Calculated properties

GaB4P5 (Cm) ((001)-plane biaxial strain: -1.2%) was studied in GFN1-xTB (tight binding), where its volume equals 14 Å^3/atom.
Within PET-OMat-S (machine-learned potential), Cr3Na3GeO8 (P2/m) (+2% [010] uniaxial strain) is found to have a strain energy per atom of 3.456 meV per atom and an axial stress under uniaxial loading (tensile positive) of 4.863 GPa.
Zn2Cd4Se3Te3 (Cm) (-2.4% [010] uniaxial strain) was studied in GGA-PBE, where its average electron effective mass equals 0.06 m0.
GeSe (P63mc) was studied in r²SCAN+rVV10 (remark: doubtful: it includes the strain energy of another functional's geometry), where its ΔE (vs. Pnma phase) equals 196.8 meV per atom.
MnYS3 (P63/mmc) was studied in GGA-PBE, where its net magnetic moment μ equals 0.8 μ_B/atom.
Al2GaSc2N5 (Imm2) was studied in GGA-PBEsol, where its enthalpy of formation equals -1.4 eV/atom.
Within GGA-PBEsol, α-GaN ((0001)-plane biaxial strain: +3%) is found to have a strain component in the direction normal to (0001) of -1.415 %.
Al3Ga2 (C2/m) ((001)-plane biaxial strain: -1.2%) was studied in GGA-PBE (remark: doubtful), where its strain energy per atom equals 1.562 meV per atom.
Bi3Ca (Pm-3m) was studied in PBE+D3, where its bulk modulus B_0 equals 45 GPa.
Within MACE-MPA-0 (machine-learned potential), α-NiS (P63/mmc) ((0001)-plane biaxial strain: +2%) (remark: without LO-TO splitting) is found to have an ω_max(Γ) of 258 cm-1. Experimentally, unstrained NiS (R3m) has a highest zone-centre phonon of 370 cm⁻¹ (Raman).
molybdomenite (PbSeO3) was studied in GGA-PBEsol, where its calculated band gap equals 2.8 eV. Experiment gives it a band gap of 3.17 eV.
InGa3N4 (C2/m) was studied in GGA-PBE, where its lowest zone-center optical phonon frequency (negative if imaginary) equals -80.98 cm-1.